First-principles data

We ran r2SCAN on YGaSe2 [R-3m] and found that its V/N is 26.5 Å3/atom.

When antiperovskite Ti3InN is calculated with r²SCAN+rVV10, the V/N is 14.6 Å3/atom.

We ran r2SCAN on LiZnVO4 (lithium zinc vanadate) [P4_122, #91] and found that its V/N is 10.0 Å3/atom.

We ran r2SCAN on Heusler Co2FeGe and found that its V/N is 11.6 Å3/atom.

When CaLu2O4 [Pnma, #62] is calculated with r2SCAN, the V/N is 13.1 Å3/atom. Experiment gives it a volume of 13.29 Å³/atom (diffraction).

We ran r2SCAN on Ni2BeGe2 [P-3m1] and found that its V/N is 12.4 Å3/atom.

When Na4SnS4 (sodium tetrathiostannate) [P-42_1c, #114] is calculated with r2SCAN, the V/N is 23.7 Å3/atom.

When ScOI (scandium oxyiodide) [P4/nmm, #129] is calculated with r²SCAN+rVV10, the V/N is 20.8 Å3/atom.

When CsPt3Ag2 [P6/mmm, #191] is calculated with PBE, the V/N is 21.1 Å3/atom.

We ran r2SCAN on YNiGa [Pnma, #62] and found that its V/N is 17.8 Å3/atom.

We ran r²SCAN+rVV10 on BaRh2Sb2 [I4/mmm] and found that its V/N is 24.5 Å3/atom.

We ran r²SCAN+rVV10 on NiSn17OSe35 [Cm] and found that its V/N is 25.7 Å3/atom.